Computed values

Task: estimate the r2SCAN result for CaMgTl2Br6 in R-3.
Answer: ⟨ε$_{∞}$⟩ 3.658, static refractive index n(0) averaged over directions 1.913 and optical birefringence (extraordinary minus ordinary) -0.043

Q: What does HSE06 give for PdAuNiSn2 in P3m1 (-0.5% biaxial strain in the (10-10) plane)?
A: The computed band gap is 0.00 eV.

Task: estimate the PET-OMat-S (machine-learned potential) result for Au2 Co1 In1 Pd1 in P3m1 (remark: not the ground state).
Answer: cell volume per atom 18.6 A^3/atom

Q: What does LDA give for Sr1 Te1 in P6$_{3}$/mmc (pressure: 4.5 GPa)?
A: The computed band gap is 1.28 eV.
In experiments on Sr1 Te1 (Fm-3m) at ambient pressure, the smallest direct gap is 3.6 eV (optical spectroscopy).

Task: estimate the MACE-MPA-0 (machine-learned potential) result for Al1 O3 Y1 in P6$_{3}$cm.
Answer: E$_{f}$ -3.40 eV atom⁻¹
Experiment gives Al1 O3 Y1 (perovskite, Pnma) a formation enthalpy of -1813.4 kJ/mol (298 K).

Task: estimate the PBEsol+SOC result for Co2 Si2 Y1 in I4/mmm.
Answer: electronic density of states near the Fermi level (within about 0.2 eV) 0.590 states/eV per atom

Q: What does LDA give for Co4 Cr1 in I4/m (remark: doubtful: it includes the strain energy of another functional's geometry)?
A: The E$_{f}$ is 0.10 eV atom⁻¹.

Q: What does PBEsol give for α-SrSiO$_{3}$ in C2/c (biaxially strained by -0.8% in the (100) plane)?
A: The computed E$_{g}$^dir is 4.754 eV.

Q: What does HSE06 give for Ca1 Cd2 O4 Rb2 in C2/m?
A: The computed E$_{g}$^dir is 2.597 eV and the hole effective mass (harmonic mean over directions) is 1.811 mₑ.

Task: estimate the rVV10 result for Hf4TiS6Se4 in P3m1 (-1% uniaxial strain along [1-100]) (remark: without LO-TO splitting).
Answer: maximum zone-center phonon frequency (no LO-TO splitting) 318 1/cm

Q: What does HISS give for Ni1 Ru2 W1 in I4/mmm?
A: The computed band gap is 0.00 eV.

Q: What does PBEsol give for ordered SrAgP$_{0.5}$As$_{0.5}$ in P-6m2?
A: The elastic stiffness c44 is 32.43 GPa, the Poisson's ratio from the Hill-averaged bulk and shear moduli is 0.241, the longitudinal sound speed in the polycrystalline material is 4.304 km/s, the S-wave velocity of the polycrystalline material is 2.513 km/s and the θ$_{D}$ from the mean sound velocity is 290.5 K.

Q: What does r2SCAN+D3(BJ) give for Pt1 S6 Sn1 Zr1 in P3m1 (sheared by +0.75% between the [1-100] and [0001] axes)?
A: The elastic strain energy is 0.045 meV/atom and the stress in shear is 0.089 GPa.

Q: What does optB86b-vdW give for Au1 Hf1 In1 in F-43m?
A: The hole effective mass (harmonic mean over directions) is 0.731 mₑ.

Q: What does r2SCAN+D3(BJ) give for chalcopyrite CuGaSe2 in I-42d?
A: The computed band gap is 0.64 eV.
As measured, CuGaSe2 (I-42d) has a band gap of 1.68 eV (chalcopyrite).

Task: estimate the LDA result for HfWNbC3 in I4mm.
Answer: electronic density of states near the Fermi level (within about 0.2 eV) 0.385 states/eV per atom

Q: What does HSE06 give for Ag1 Sc1 Zr2 in Pmm2 (remark: doubtful: it includes the strain energy of another functional's geometry)?
A: The E$_{f}$ is -0.07 eV atom⁻¹.

Q: What does N12-SX give for F6 Ge4 S1 in R3 (pressure: 4.5 GPa)?
A: The computed band gap is 3.76 eV.

Q: What does PBEsol give for ScNiCuAl in F-43m (remark: without LO-TO splitting)?
A: The maximum zone-center phonon frequency (no LO-TO splitting) is 300 1/cm.

Q: What does HISS give for Fr1 Lu1 Te2 in P6$_{3}$/mmc?
A: The cell volume per atom is 39.0 A^3/atom.

Task: estimate the r2SCAN result for Ba1 La1 Sr2 in P4/mmm (remark: without LO-TO splitting).
Answer: maximum zone-center phonon frequency (no LO-TO splitting) 102 1/cm

Q: What does r2SCAN give for TaRh5 in Cmmm (remark: without LO-TO splitting)?
A: The maximum zone-center phonon frequency (no LO-TO splitting) is 249 1/cm.

Q: What does evGW0@r2SCAN give for ordered In$_{0.125}$Ga$_{0.125}$Al$_{0.75}$N in P3m1?
A: The computed band gap is 2.58 eV.

Task: estimate the rev-vdW-DF2 result for Au1 Ge1 Li1 S2 Se2 Sr1 in P1.
Answer: E$_{f}$ -0.96 eV atom⁻¹

Q: What does HSE03 give for Ag1 Pd2 Sc3 in P4/mmm?
A: The cell volume per atom is 18.8 A^3/atom.

Q: What does HSE06 give for Co3 Ga2 Ge2 in Immm?
A: The electronic density of states near the Fermi level (within about 0.2 eV) is 0.286 states/eV per atom.

Q: What does r2SCAN give for LaYIn2O6 in Pmn21?
A: The ⟨ε$_{∞}$⟩ is 4.357 and the static refractive index n(0) averaged over directions is 2.087.

Task: estimate the r2SCAN result for Ga1 H1 K1 in R-3m.
Answer: E$_{f}$ -0.25 eV atom⁻¹

Task: estimate the HSE06 result for Ga1 Sb3 Ti2 in P-4m2.
Answer: computed band gap 0.00 eV

Q: What does LDA give for ordered Rb$_{0.6}$Li$_{0.4}$I in Immm (remark: doubtful: it includes the strain energy of another functional's geometry)?
A: The E$_{f}$ is -1.63 eV atom⁻¹.

Q: What does r2SCAN give for Ge1 Mg1 O3 S1 Zn2 in Pmm2?
A: The cell volume per atom is 16.5 A^3/atom.

Q: What does PET-MAD-S 1.6 (machine-learned potential) give for Al2 Ga1 P3 in Imm2?
A: The E$_{f}$ is -0.66 eV atom⁻¹.